Simulation summary

- V in Im-3m: DFT (PBEsol) volume 13.0 Å³ per atom; vs expt.: volume 13.89 Å³/atom (diffraction)
- Ca2CuO3 in Immm, orthorhombic, on the lattice of Sr2CuO3: DFT (PBEsol) density of states within about 0.2 eV of the Fermi level 0.127 states/eV per atom
- Al5N3As2 in I-4m2: PET-OMat-S (machine-learned potential) formation energy -0.73 eV per atom
- AuSn3 in Pm-3m, cubic: DFT (PBE) formation energy 0.03 eV per atom
- L12 Co3Pt, at 5 GPa: DFT-LDA density of states within about 0.2 eV of the Fermi level 1.283 states/eV per atom, mean Fermi velocity 3.229 10⁵ m/s, spin polarisation near the Fermi level -51.11 %, largest spin moment on one atom 1.639 μB
- YInGa2N4 in R3m, rhombohedral: PET-OMAD-S+D3(BJ) (machine-learned potential) formation energy -0.54 eV per atom
- ordered Cd0.5Zn0.5S in Ima2, orthorhombic, -4.5% biaxial strain in the (100) plane: r2SCAN meta-GGA lattice constant a 8.336 Å, lattice constant b 7.644 Å, lattice constant c 10.73 Å, density 4.701 g/cm³, mean distance to the nearest neighbour 2.348 Å, shortest distance from S to its first shell of neighbours 2.281 Å
- Ge, sheet: r2SCAN meta-GGA density of states within about 0.2 eV of the Fermi level 0.092 states/eV per atom
- SnSi3Ge4 in Amm2, +2.4% biaxial strain in the (001) plane: r2SCAN meta-GGA volume 23.7 Å³ per atom
- GaVC2 in P63mc, hexagonal: r²SCAN+rVV10 calculated band gap 0.45 eV
- SnO in Fm-3m, cubic: DFT-LDA volume 15.7 Å³ per atom; vs expt.: SnO (P4/nmm): volume 17.46 Å³/atom (diffraction)
- β-Si3N4, +1% uniaxial strain along [0001], other dimensions held: DFT (PBE) calculated smallest direct gap 4.307 eV; vs expt.: unstrained Si3N4 (c (cubic), Fd-3m): band gap 4.8 eV
- LiF in Fm-3m: HSE06@PBE calculated smallest direct gap 11.44 eV; vs expt.: band gap 13.6 eV (direct)
- TiSiC2 in P3m1, trigonal: MACE-MPA-0 (machine-learned potential) lowest optical phonon at the zone centre (negative if imaginary) 68.93 cm⁻¹
- GdNbO4 in I41/amd, tetragonal: DFT (PBEsol) largest spin moment on one atom 6.787 μB
- InGaAlN3 in Cm, monoclinic: HSE06@PBE calculated smallest direct gap 2.223 eV
- TaW in Cmmm: DFT (PBE) density of states within about 0.2 eV of the Fermi level 0.765 states/eV per atom, mean Fermi velocity 6.244 10⁵ m/s
- Mg2MnPt5B2 in P4/mbm, tetragonal: DFT (PBE) magnetic moment 0.43 μB per atom
- PbSeO3, sheet, +3% biaxial strain in its plane: WC electron effective mass 1.01 electron masses
- InSb, -1.5% biaxial strain in the (001) plane: PET-OMat-S (machine-learned potential) energy relative to the unstrained cell 2.499 meV/atom, mean in-plane stress, positive in tension -0.741 GPa
- ordered MoS0.25Se1.75 in Cm, monoclinic, -1.6% uniaxial strain along [010]: PBE+D3(BJ) lattice constant a 26.01 Å, lattice constant b 3.209 Å, lattice constant c 5.665 Å, density 6.969 g/cm³, mean distance to the nearest neighbour 2.489 Å, shortest distance from S to its first shell of neighbours 2.400 Å
- ZrHfS2Se2, sheet, on the lattice of ZrPtS2Se2: optB88-vdW electron affinity 5.42 eV
- PtHg4 in Im-3m, cubic: RPBE density of states within about 0.2 eV of the Fermi level 0.182 states/eV per atom
- Mo: r2SCAN meta-GGA density of states within about 0.2 eV of the Fermi level 0.567 states/eV per atom, mean Fermi velocity 8.382 10⁵ m/s, shear modulus (Hill average) 125.7 GPa, Young's modulus (Hill average) 326.9 GPa, elastic constant C11 491.8 GPa, elastic constant C12 163.1 GPa; vs expt.: shear modulus 123 GPa (isotropic-solid value), Young's modulus 324 GPa (bcc, 298 K), C11 460 GPa (single crystal, 293 K, ultrasonic), C12 176 GPa (bcc)
- Bi2SSeTe, sheet, -1.5% biaxial strain in its plane: r2SCAN meta-GGA calculated smallest direct gap 1.654 eV
- CuCo2MnGe2 in P-3m1: PET-OMat-S (machine-learned potential) formation energy -0.12 eV per atom
- La3Sc in Imm2, orthorhombic, +2.4% uniaxial strain along [010], other dimensions held: DFT-LDA mean Fermi velocity 1.819 10⁵ m/s
- monoclinic ZrO2 in P21/c, monoclinic: DFT-LDA lattice constant a 5.092 Å, lattice constant b 5.191 Å, lattice constant c 5.244 Å, density 5.987 g/cm³, mean distance to the nearest neighbour 2.075 Å, β of the conventional cell 99.46 °; vs expt.: a = 5.147, b = 5.204, c = 5.313 Å (X-ray powder diffraction, on the paper's own axes), density 5.83 g/cm³ (monoclinic, theoretical (fully dense))
- YLuO3 in R3c, rhombohedral, -0.75% uniaxial strain along [11-20]: DFT (PBEsol) volume 13.8 Å³ per atom
- AuCu3O8 in Amm2, orthorhombic, at 2 GPa: DFT-LDA (remark: doubtful: it relaxed to a cell whose proportions differ from the given one's by over 8%) density of states within about 0.4 eV of the Fermi level 0.655 states/eV per atom
- Pb2HfSnO6 in Pmm2, -1% biaxial strain in the (010) plane: PET-OMat-S (machine-learned potential) volume 14.2 Å³ per atom
- ordered Sn0.25Si0.75 in Fmm2, orthorhombic, -1.5% biaxial strain in the (010) plane: DFT (PBEsol) lowest optical phonon at the zone centre (negative if imaginary) 83.41 cm⁻¹